Calculated properties

TPSS run on monoclinic In₂Ga₂P₂SbAs (space group P2, monoclinic) finished: V/N = 26.2 Å³/atom
SOGGA run on rhombohedral BeCd₂ZnTe₄ (space group R3m, rhombohedral) finished: V/N = 29.1 Å³/atom
LDA (VWN) run on CsIrS2 (space group P-3m1) finished: conduction-band effective mass = 0.63 m0
MACE-MPA-0+D3(BJ) (machine-learned potential) run on monoclinic YAlCl₆ (space group C2, monoclinic) finished: V/N = 26.2 Å³/atom
AM05 run on monoclinic Ca₂Pd₂Ru₂Si₃Ge (space group C2, monoclinic) finished: near-Fermi-level density of states (DOS, window half-width ≈ 0.4 eV) = 0.417 states/eV per atom
DFT (PBEsol) run on zinc blende magnesium oxide (remark: without LO-TO splitting) finished: highest-frequency Γ mode without LO–TO splitting = 495 cm⁻¹; vs observed: MgO (rocksalt, Fm-3m): highest zone-centre phonon = 401 cm⁻¹ (powder, IR absorption)
HSE06+BSE run on orthorhombic zinc silicon nitride finished: BSE refractive index at 589 nm = 2.300; vs observed: ZnSiN2 (Pna21): refractive index = 2.18 (film, at 676.4 nm, in the basal plane, TM guided mode, assumed to be n_y)
MGGAC run on tetragonal AgAl₃Sb₂Te₂ (space group P-4m2, tetragonal) finished: conduction-band effective mass = 0.39 m0
DFT (r2SCAN) run on monoclinic HgAl₂Se₂ (space group C2/m, monoclinic) finished: mean high-frequency relative permittivity = 6.048, long-wavelength refractive index n∞ averaged over polarisation directions = 2.459
DFT (r2SCAN) run on monoclinic CaCu₂SeS (space group C2/m, monoclinic) finished: conduction-band effective mass = 0.19 m0
DFT (PBEsol) run on In3Ga2N4As (space group R3m) finished: lowest zone-center optical phonon frequency (negative if imaginary) = 41.74 cm⁻¹
hybrid DFT (HSE06) run on orthorhombic Ru₂C (space group Pnnm, orthorhombic) finished: V/N = 11.1 Å³/atom